- TiWAl6 in P4/mmm, No. 123: r2SCAN meta-GGA resistivity at 300 K 38.5 μΩ cm
- HoAgSb2 in P4/nmm, No. 129: r2SCAN+rVV10 (remark: 4f moments left out) magnetic moment 0.00 μB/atom [experiment: saturation moment per atom 2.175 μB (in a saturating field, in the basal plane, 2 K, magnetisation)]